First-principles data

zircon-type scandium vanadate (space group I41/amd), (100) face by the study of adsorption in HSE06 (starting from r²SCAN's structures) => adsorption energy of H by HSE06 -0.33 eV
Cu2GeTeSe2 (space group Imm2) by hybrid DFT (HSE06) => calculated band gap 0.46 eV
Ba2SnTe3 (space group P-3m1), neutral Ba vacancy by r²SCAN+rVV10 => change of the net moment by a vacancy 0.00 μB
Ti2HfO6 (space group Pbcn) by DFT (r2SCAN) => energy of formation -3.50 eV/atom
V3NbO8 (space group P2/m) by hybrid DFT (HSE06) => calculated band gap 1.90 eV
ordered LaI1.5Cl1.5 (space group Cm) by r²SCAN+rVV10 => volume 31.5 Å³/atom
Zn4Ru (space group I4/m) by DFT (r2SCAN) => volume 13.6 Å³/atom
BaHfS3 (space group Pnma) by r²SCAN+rVV10 => binding energy of a hydrogen-like donor 2.9 meV, orbital radius of a hydrogen-like donor 56.6 Å, static permittivity that screens a point charge 44.4
Ag2Pd3Ba (space group P6/mmm) by DFT (r2SCAN) => net moment 0.00 μB/atom
Fe15MnP64 (space group C2) by DFT (r2SCAN) => energy of formation -0.32 eV/atom
InAuSc (space group P-62m) by DFT (r2SCAN) => volume 20.4 Å³/atom
Al2Ga2Ca (space group I4/mmm) by DFT (r2SCAN) => volume 19.7 Å³/atom; vs measured: volume = 20.16 Å³/atom (diffraction)
MgZrO3 (magnesium zirconate) (space group R3c) by HSE06, of the electrons alone, at long wavelengths => refractive index 1.952, birefringence 0.031
Be8HgCd7Si16As32 (space group I-4), (110) surface by DFT (r2SCAN) => surface energy 0.74 J/m2
Rh2Nb4Te13 (space group C2/m) by r²SCAN+rVV10 => net moment 0.00 μB/atom
Cu2ZnIn2S5 (space group C2221) by the study of doping limits (r²SCAN, against HSE06's band edges) => p-type doping limit above the valence-band top 0.22 eV, n-type doping limit below the conduction-band bottom 0.123 eV
Y2CaGe4O12 (space group Cmme) by hybrid DFT (HSE06) => calculated least direct gap 5.23 eV
CrBi11F36 (space group C2) by r²SCAN0 => calculated least direct gap 6.73 eV, density 8.12 g/cm³, energy above competing phases 45 meV/atom
GeAs (space group C2/m) by HSE06+D3 => net moment 0.00 μB/atom
Bi7SnRu16O48 (space group Cm) by DFT (r2SCAN) => bulk modulus 148 GPa
SnBe2SiAs4 (space group I-4), chromium at the silicon position (Cr_Si) by the study of a defect (r²SCAN, along one configuration coordinate) => width of the defect's emission band at half its height, at 300 K 0.23 eV, defect's Huang-Rhys factor 6.4
Ru3Sr2O10 (space group C2/m) by hybrid DFT (HSE06) => calculated least direct gap 1.41 eV
Cd3TeS2 (space group Cc) by r²SCAN+rVV10 => energy of formation -0.68 eV/atom
Ni4Cu3BiO12 (space group Im-3), (301) face by DFT (r2SCAN) => surface energy 1.32 J/m2